crystal; space group; method; result; experiment
PtNi; R-3m; PBEsol; "DOS within ~0.2 eV of EF 1.497 states/eV per atom; average electron speed at the Fermi level 3.290 10⁵ m/s; spin polarization near EF -62.66 %; maximum site-projected spin moment 0.756 Bohr magnetons"; Ni0.5Pt0.5 (alloy, Fm-3m): ordered moment 0.28 μB (for Ni, magnetic diffuse neutron scattering)
fluorite-type CuAl₂; Fm-3m; r²SCAN; "DOS within ~0.2 eV of EF 0.265 states/eV per atom; average electron speed at the Fermi level 11.92 10⁵ m/s"; -
TbTe₂; P4/nmm; PBEsol; "DOS within ~0.2 eV of EF 2.671 states/eV per atom; spin polarization near EF -94.02 %; maximum site-projected spin moment 5.653 Bohr magnetons"; -
Cd2Si2P3I3; Cm; MS2; DOS within ~0.2 eV of EF 0.158 states/eV per atom; -